{"compound": "KIrS₂", "space_group": "R3m", "system": "+3% uniaxial strain along [0001], other dimensions held", "method": "SOGGA11-X", "computed min. direct gap [eV]": 4.459, "E_strained − E_unstrained [meV/atom]": 5.759, "longitudinal stress in uniaxial tension (+) or compression (−) [GPa]": 3.027}
{"compound": "Na₂TlBiI₄Br₂", "space_group": "P1", "method": "DFT-HSE06", "computed min. direct gap [eV]": 3.138}
{"compound": "CsScSe₂", "space_group": "P-3m1", "method": "QSGW", "computed min. direct gap [eV]": 3.267}
{"compound": "Sn2Hg2ZnS5", "space_group": "I-4m2", "method": "PBE0", "computed min. direct gap [eV]": 1.740}
{"compound": "LuAgS2", "space_group": "C2", "method": "PBE0", "computed min. direct gap [eV]": 4.066}
{"compound": "Na2SeO4", "space_group": "I-42m", "method": "r2SCAN0+SOC", "computed min. direct gap [eV]": 7.173}
{"compound": "Fr2AgGaF6", "space_group": "Fm-3m", "method": "mTASK", "computed min. direct gap [eV]": 5.009}
{"compound": "Ca₃SnSe₄", "space_group": "P4/mmm", "method": "AM05", "computed min. direct gap [eV]": 0.323}
{"compound": "LaCoH₆", "space_group": "R-3m", "method": "BLYP", "computed min. direct gap [eV]": 1.751}
{"compound": "Mg₅S₃SeTe", "space_group": "Imm2", "method": "r2SCAN0", "computed min. direct gap [eV]": 3.826}
{"compound": "ferroelectric LiNbO3", "space_group": "R3c", "system": "+1% biaxial strain in the (11-20) plane", "method": "evGW@r2SCAN", "computed min. direct gap [eV]": 5.966, "measured": "unstrained LiNbO3 (R3c): smallest direct gap 3.9 eV (single crystal, 298 K, direct transition)"}
{"compound": "Zn₃CdS₄", "space_group": "Amm2", "method": "DFT-r2SCAN", "computed min. direct gap [eV]": 2.334, "measured": "Cd0.25Zn0.75S (alloy, P63mc): band gap 3.2 eV (film, optical absorption)"}
{"compound": "AgSbS", "space_group": "C2/m", "system": "at 3 GPa", "method": "DFT-HSE06", "remark": "doubtful: this method may have relaxed the cell to another structure than the given one", "computed min. direct gap [eV]": 0.811}
{"compound": "Ga2TeS", "space_group": "R3m", "system": "at 2 GPa", "method": "LDA+SOC", "computed min. direct gap [eV]": 0.335}
{"compound": "CdZn₃O₄", "space_group": "R3m", "method": "HSEsol", "computed min. direct gap [eV]": 1.538, "measured": "CdZn3O4 (alloy, P63mc): band gap 2.46 eV (film, near-band-edge luminescence)"}
{"compound": "AlInO2", "space_group": "I4mm", "system": "+1% uniaxial strain along [110]", "method": "DFT-HSE06", "computed min. direct gap [eV]": 3.434}